DFT results

Calculations on rhombohedral Li3AsS3Te [R3m] with r2SCAN0 yield a computed min. direct gap of 3.284 eV. Calculations on monoclinic HfIn2F8 [C2/m] with LDA yield a formation energy of -3.2 eV atom⁻¹. With r2SCANh, we obtain for tetragonal Pb2HFBr2 [P-4m2] a computed band gap of 3.2 eV. With MACE-MPA-0 (machine-learned potential), we obtain for monoclinic Cu2InAlO4 [P2/m] (at 4.5 GPa) an average volume per atom of 12 Å^3/atom. Calculations on La2Ni4ZnGa3 [P-4m2] (+2.4% uniaxial strain along [110]) with r2SCAN (remark: doubtful) yield an energy relative to the unstrained structure of -0.286 meV atom⁻¹. Calculations on rhombohedral VTe2 [R3m] (at 1.5 GPa) with LDA (VWN) yield a computed band gap of 0.0 eV. Calculations on triclinic SnCdGe2As4 [P1] with PET-OMat-S (machine-learned potential) yield a bulk modulus B0 of 37 GPa. With r2SCAN, we obtain for tetragonal WCo2Zn [P4/mmm] (under biaxial strain of -1.6% in the (001) plane) a lattice strain perpendicular to the (001) planes of 2.106 %. With LAK, we obtain for SrCdCr2O8 [I-4m2] an average volume per atom of 15 Å^3/atom. With LDA, we obtain for hexagonal CeNi2Al3 [P6/mmm] a computed band gap of 0.0 eV. In the lab, it shows a band gap of 0 eV (metallic, no gap). With TM, we obtain for trigonal CaV2O6 [P-31m] a formation energy of -2.6 eV atom⁻¹. Experimentally, CaV2O6 (C2/m) has a formation enthalpy of -2329.3 kJ/mol (single crystal, 298 K). With PET-OMat-S (machine-learned potential), we obtain for hexagonal TaRuCo [P6_3/mmc] an elastic stiffness coefficient c44 of 75.22 GPa, an isotropic Poisson ratio (VRH) of 0.326, a longitudinal wave velocity of the polycrystalline aggregate of 5.217 km/s, a vt (polycrystal) of 2.652 km/s and a ΘD (elastic) of 368.0 K. With r2SCAN+D3(BJ), we obtain for Sb4Se3 [R-3m] an elastic stiffness coefficient c44 of 25.70 GPa and an isotropic Poisson ratio (VRH) of 0.252. Calculations on tetragonal TiZrBi [P4/nmm] with PBEsol (remark: doubtful: the cell is unstable against strain in DFT) yield an elastic stiffness coefficient c11 of 81.27 GPa, an elastic stiffness coefficient c12 of 100.8 GPa, an elastic stiffness coefficient c13 of 78.50 GPa, an elastic stiffness coefficient c33 of 202.7 GPa and an elastic stiffness coefficient c44 of -67.05 GPa. With rigid-ion Morse (force field), we obtain for ilmenite-type ZnGeO3 [R-3] (-2.25% (11-20) biaxial strain, out-of-plane dimension fixed) an energy relative to the unstrained structure of 14.86 meV atom⁻¹ and a half-trace of the in-plane stress tensor (compression negative) of -11.62 GPa. Calculations on Rb3KZn2Pb2 [Pm] with PET-OMAD-S (machine-learned potential) yield a G_Hill of 6.48 GPa, a VRH Young's modulus of 16.31 GPa, an isotropic Poisson ratio (VRH) of 0.259, a longitudinal wave velocity of the polycrystalline aggregate of 2.106 km/s, a vt (polycrystal) of 1.202 km/s and a ΘD (elastic) of 117.3 K. Calculations on VNi3AlGa [P4mm] with PBEsol yield an average volume per atom of 12 Å^3/atom. With AM05, we obtain for CsGeBiCl6 [P312] a computed band gap of 3.1 eV. With HSE06, we obtain for Sr3CaO4 [Pm-3m] an effective mass of electrons of 0.52 m_0. Calculations on hexagonal TaCu3 [P-6m2] with PET-OMat-S (machine-learned potential) yield an elastic stiffness coefficient c44 of 44.81 GPa, an isotropic Poisson ratio (VRH) of 0.422, a longitudinal wave velocity of the polycrystalline aggregate of 3.832 km/s, a vt (polycrystal) of 1.411 km/s and a ΘD (elastic) of 198.4 K. With TASK, we obtain for trigonal ReCl6 [P-31m] (under biaxial strain of -2% in the (0001) plane) a total magnetic moment per atom of 0.1 μB/atom. With HSE06+D3(BJ), we obtain for trigonal W2NbS4Te2 [P3m1] a computed band gap of 0.0 eV. With PBEsol, we obtain for tetragonal RhSn2 [I4/mcm] (+2% (110) biaxial strain, out-of-plane dimension fixed) an average DOS within approximately ±0.2 eV of the Fermi level of 0.421 states/eV per atom, an energy relative to the unstrained structure of 12.29 meV atom⁻¹ and a half-trace of the in-plane stress tensor (compression negative) of 5.163 GPa. Calculations on rhombohedral PdNi5Te6Se2 [R3m] (under biaxial strain of +2% in the (0001) plane) with SevenNet-0 (machine-learned potential) yield an average volume per atom of 22 Å^3/atom. Calculations on tetragonal Ba2PdF6 [I4/mmm] with PBEsol yield an average volume per atom of 16 Å^3/atom. Experimentally, Ba2PdF6 (Cmce) has a volume of 18.02 Å³/atom (diffraction). Calculations on trigonal Ge5SSe5Te4 [P3m1] with rev-vdW-DF2 yield an average DOS within approximately ±0.4 eV of the Fermi level of 0.513 states/eV per atom. With r2SCAN, we obtain for tetragonal BaLaS2Cl [P4/nmm] a density of 4.239 g/cm^3, a mean nearest-neighbour distance of 2.855 Å, a unit-cell edge length a of 4.412 Å, a c-axis length of 15.13 Å and an avg. NN distance at the Cl site (4 neighbors) of 3.024 Å. With HSE06, we obtain for rhombohedral Mg2Cd2S3Se [R3m] (keeping the Mg2Zn2S3Se lattice) an optical absorption threshold at 10 per micron of 4.650 eV, a R(589 nm) of 14.57 %, an index of refraction at 589 nm of 2.235, a k at 589 nm of 0.000, an index of refraction at 193 nm of 2.976 and a k at 193 nm of 1.014. Calculations on Mg4Zr4NiPd7 [Cm] with r2SCAN yield an avg. NN distance at the Ni site (11 neighbors) of 2.771 Å. Calculations on tetragonal Y2Ni3InGe4 [P-4m2] with MACE-MPA-0 (machine-learned potential) (remark: without LO-TO splitting) yield an ω_max(Γ) of 280 1/cm. Calculations on Si [Pm-3m] (+2.25% biaxial strain in the (001) plane) with AM05 (remark: doubtful: the k-mesh, or the interpolation on it, may be too coarse) yield an energy relative to the unstrained structure of 15.34 meV atom⁻¹ and a half-trace of the in-plane stress tensor (compression negative) of 5.886 GPa. With HSE06, we obtain for orthorhombic In2CuMnS4 [Fmm2] a largest single-site spin moment (m_max) of 4.298 μB.